crystal & space group & case & functional & remark & result & measured \\
\hline
monoclinic AlIn$_3$N$_4$ & #8 & on the lattice of Ga3AlN4 & optB88-vdW & doubtful: the gap is so narrow that the bands may be crossed or inverted & calculated direct band gap 0.131 eV & - \\
Cs3RbBr4 & Cmmm & - & r2SCAN meta-GGA & - & lowest zone-centre optic mode frequency (negative when imaginary) 25.00 cm⁻¹; orientationally averaged electronic relative permittivity ε$_r$,∞ 2.438; long-wavelength index of refraction (isotropic average) 1.561 & - \\
SnSi5 & P3m1 & -1.5% biaxial strain in the (0001) plane & r2SCAN meta-GGA & - & average volume per atom 22 A^3/atom & - \\
orthorhombic N$_4$Sc$_2$W & #70 & - & r2SCAN meta-GGA & doubtful & orientationally averaged electronic relative permittivity ε$_r$,∞ 7.322; long-wavelength index of refraction (isotropic average) 2.706 & - \\
MgInAlO4 & R3m & - & G0W0+BSE & - & real part of the complex refractive index at 589 nm with excitonic effects 1.845 & - \\
triclinic Br$_3$I & #2 & at 3 GPa & PET-OMAD-S+D3(BJ) (machine-learned potential) & without LO-TO splitting & ω$_{max}$(Γ) 230 cm⁻¹ & - \\
brookite O$_2$Ti & #61 & -1.6% uniaxial strain along [001] & DFT (PBEsol) & - & average volume per atom 11 A^3/atom & unstrained O2Ti (Pbca): volume = 10.72 Å³/atom (diffraction) \\
B2 RhAl & Pm-3m & -2% uniaxial strain along [110] & DFT (PBEsol) & - & N(E) within ~0.2 eV of E$_F$ 0.309 states/eV per atom; ⟨v$_F$⟩ 5.261 10⁵ m/s; E$_{strain}$ 4.680 meV atom⁻¹; uniaxial stress (tension positive) -5.528 GPa & - \\
triclinic Al$_7$As$_2$P$_4$Sb & #1 & - & r2SCAN meta-GGA & - & formation energy from the elements -0.6 eV/atom & - \\
monoclinic I$_4$In$_2$Pb & #12 & - & DFT (PBEsol) & without LO-TO splitting & ω$_{max}$(Γ) 96 cm⁻¹ & - \\
tetragonal AsGaO$_4$ & #82 & - & HSE06 hybrid DFT & - & calculated direct band gap 5.911 eV & - \\
tetragonal Ba$_4$Ca$_3$Sb$_4$Sc & #121 & - & vdW-DF3-opt1 & doubtful: the average over energy may be far from the value at the Fermi level itself, and can even change the other way & N(E) within ~0.4 eV of E$_F$ 1.251 states/eV per atom & - \\